DFT results

Formula, Space group, Functional, Atomic volume [Å^3/atom], lab value
cubic spinel cadmium indium oxide, -, vdW-DF2, 15.2, volume 13.75 Å³/atom (diffraction)
CdMoTeO6, P-421m, DFT-PBE, 15.0, "volume 14.07 Å³/atom (293 K, diffraction)"